First-principles data

Q: What does PET-OMat-S (machine-learned potential) give for GaIn2As3 (I-4m2, tetragonal)?
A: The bulk modulus K is 52 GPa.

Task: estimate the PBE+D3 result for trigonal Te (remark: without LO-TO splitting).
Answer: ω_max(Γ) 138 1/cm
When Te (P3121) is measured, the highest zone-centre phonon is 141.2 cm⁻¹ (powder, Raman).